PET-MAD-S 1.6 (machine-learned potential) run on PbRaTeO6 (P312) (remark: without LO-TO splitting) finished: highest Γ-point phonon frequency = 637 cm-1
AM05 run on titanium germanide (TiGe) (P63/mmc) (remark: without LO-TO splitting) finished: highest Γ-point phonon frequency = 323 cm-1
r²SCAN run on nickel molybdenum selenide (NiMo3Se8) (R-3) (remark: doubtful; without LO-TO splitting) finished: highest Γ-point phonon frequency = 227 cm-1
r²SCAN run on ZrGe2O6 (P-31m), sheared by +4.5% between the [11-20] and [0001] axes (remark: without LO-TO splitting) finished: highest Γ-point phonon frequency = 784 cm-1
r²SCAN run on AgC2N3 (Pnma), -1% isotropic strain within the (001) plane (remark: without LO-TO splitting) finished: highest Γ-point phonon frequency = 2354 cm-1
r²SCAN run on In5P4Sb (Cm) (remark: without LO-TO splitting) finished: highest Γ-point phonon frequency = 329 cm-1
HSE run on B19 IrMo, -1% [001] uniaxial strain (remark: without LO-TO splitting) finished: highest Γ-point phonon frequency = 233 cm-1
HSE run on TiHfGe2O8 (Cm) (remark: without LO-TO splitting) finished: highest Γ-point phonon frequency = 850 cm-1
r2SCAN+D3(BJ) run on ZrPt2S3Se3 (P3m1), under 2 GPa (remark: without LO-TO splitting) finished: highest Γ-point phonon frequency = 335 cm-1
r2SCAN+D3(BJ)-ATM run on Al3CuAs2Se2 (P-4m2) (remark: without LO-TO splitting) finished: highest Γ-point phonon frequency = 408 cm-1
PET-MAD-S 1.6 (machine-learned potential) run on cesium magnesium beryllium chloride (CsMgBeCl5) (P1) (remark: without LO-TO splitting) finished: highest Γ-point phonon frequency = 636 cm-1
GGA-PBEsol run on rock-salt GaTe, uniaxially strained by -3% along [111], zero transverse strain (remark: without LO-TO splitting) finished: highest Γ-point phonon frequency = 105 cm-1 [expt.: unstrained GaTe (monoclinic layered, C2/m): highest zone-centre phonon = 283 cm⁻¹ (single crystal, 300 K, micro-Raman)]
rigid-ion Morse (force field) run on SrCaO2 (R-3m) (remark: without LO-TO splitting) finished: highest Γ-point phonon frequency = 509 cm-1
r²SCAN run on ScInS2 (R-3m) (remark: without LO-TO splitting) finished: highest Γ-point phonon frequency = 314 cm-1
PET-MAD-S 1.6 (machine-learned potential) run on HgCd4SSe4 (R3m), +0.8% isotropic strain within the (0001) plane (remark: without LO-TO splitting) finished: highest Γ-point phonon frequency = 268 cm-1
r²SCAN run on Cd2MgS2Te (P3m1) (remark: without LO-TO splitting) finished: highest Γ-point phonon frequency = 303 cm-1
r²SCAN run on PbGe5 (P3m1) (remark: without LO-TO splitting) finished: highest Γ-point phonon frequency = 270 cm-1
GGA-PBEsol run on Cu3Au-type Ir3Hf, sheared by +0.75% between the [001] and [110] axes (remark: without LO-TO splitting) finished: highest Γ-point phonon frequency = 179 cm-1
HSE run on CaAg3Ga2 (Cmmm) (remark: without LO-TO splitting) finished: highest Γ-point phonon frequency = 215 cm-1
HSE run on manganese aluminum fluoride (MnAlF5) (Immm), +2.4% isotropic strain within the (100) plane (remark: without LO-TO splitting) finished: highest Γ-point phonon frequency = 700 cm-1
GGA-PBEsol run on GeSi5C5Sn (P3m1), at 20 GPa (remark: without LO-TO splitting) finished: highest Γ-point phonon frequency = 971 cm-1
SevenNet-l3i5 (machine-learned potential) run on cesium potassium silver oxide (Cs3KAg4O4) (P1) (remark: without LO-TO splitting) finished: highest Γ-point phonon frequency = 479 cm-1
PET-OMat-S (machine-learned potential) run on Hf4Te3Se (C2) (remark: without LO-TO splitting) finished: highest Γ-point phonon frequency = 205 cm-1
SOGGA run on K5H4Cl (Immm), using the Rb5H4Cl cell parameters (remark: without LO-TO splitting) finished: highest Γ-point phonon frequency = 620 cm-1